BLYP predicts that CdPdNiIn (F-43m) (on the lattice of MgPdNiIn) has a mean density of states in a window of roughly ±0.2 eV centred on E_F of 0.483 states/eV per atom, a Fermi-surface average of v_F of 7.655 10⁵ m/s and a highest spin moment of any atom of 0.000 Bohr magnetons.
PET-OMAD-S (machine-learned potential) predicts that C16 Al2Cu has a V/N of 14.5 Å³ per atom. Measurements on it find a volume of 14.96 Å³/atom (diffraction).
DFT-HSE06 predicts that C4 Ca1 N4 S4 Sn1 (C2) (on the lattice of CaPbC4N4S4) (remark: doubtful: two programs disagree under PBEsol) has an average distance from the Sn site to its 8 nearest neighbors of 2.985 Å.
DFT-PBEsol predicts that Mg3AsBr3 (Pm) has a formation energy from the elements of -1.15 eV per atom.
r2SCAN+rVV10 gives Hf1 Se1 Te2 (P21/m) a mean density of states in a window of roughly ±0.4 eV centred on E_F of 0.228 states/eV per atom.
DFT-PBEsol gives WTaNbAl9 (Fmm2) (remark: without LO-TO splitting) a top zone-centre optical mode of 393 cm-1.
MACE-MPA-0 (machine-learned potential) gives the Pt-Ir-Cu compound PtIr2Cu3 (P-6m2) (on the lattice of PtNi2Cu3) a min. optical phonon freq. at Γ (imag. as negative) of 52.73 cm-1.
DFT-r2SCAN predicts that Co1 Ni1 Sc2 Zn2 Zr2 (I4mm) (at 8 GPa) has a V/N of 16.0 Å³ per atom.
PET-OMat-S (machine-learned potential) predicts that ScNi2P2 (I4/mmm) has a single-crystal elastic constant C44 of 72.81 GPa, a Voigt-Reuss-Hill Poisson ratio ν_VRH of 0.315, a speed of sound (longitudinal, polycrystalline) of 6.578 km/s, a v_t (polycrystal) of 3.422 km/s and a Debye temperature derived from elastic moduli of 483.8 K.
PET-OMat-S (machine-learned potential) predicts that TiSnS4 (titanium tin sulfide) (I-4) has a V/N of 28.8 Å³ per atom.
DFT-PBEsol gives TaNi6Tl (P4/mmm) a mean density of states in a window of roughly ±0.2 eV centred on E_F of 0.196 states/eV per atom, a G_VRH of 94.18 GPa, a Hill-averaged Young's modulus of 244.5 GPa, a single-crystal elastic constant C11 of 300.6 GPa, a single-crystal elastic constant C12 of 159.1 GPa and a single-crystal elastic constant C13 of 153.4 GPa.
PET-MAD-S 1.6 (machine-learned potential) gives As1 Ga1 In2 Sb2 (I-4m2) a formation energy from the elements of -0.26 eV per atom.